Computed values

CaBiO(CO₃)F (Pcca); r²SCAN; volume: 12.2 A^3/atom [experiment: volume 12.21 Å³/atom (diffraction)]
CsGdZnSe₃ (Cmcm); r²SCAN+rVV10; volume: 30.1 A^3/atom [experiment: volume 30.14 Å³/atom (153 K, diffraction)]